At the PBEsol level, ThPtP in P-6m2 shows a cell volume per atom of 20 A^3/atom.
According to r²SCAN+U+rVV10, NbWCl6 (niobium tungsten chloride) in C2 has a cell volume per atom of 23 A^3/atom.
At the HSE06 level, barium manganese arsenide in I4/mmm shows a cell volume per atom of 24 A^3/atom.
According to r²SCAN+rVV10, BeSO4·4H2O in P-4m2 has a cell volume per atom of 9 A^3/atom. In the lab, BeH8SO8 (I-4c2) shows a volume of 9.55 Å³/atom (diffraction).
According to r²SCAN+rVV10, Sr5SnBr6 (strontium tin bromide) in C2/m has a cell volume per atom of 38 A^3/atom.
According to r2SCAN, Na2CaO2 (sodium calcium oxide) in C2/c has a cell volume per atom of 16 A^3/atom.
According to r²SCAN+rVV10, Dy3SnC (dysprosium tin carbide) in Pm-3m has a cell volume per atom of 23 A^3/atom.
At the r²SCAN+D4 level, Bi2Sb4Te6Se3 in P-3m1 shows a cell volume per atom of 32 A^3/atom.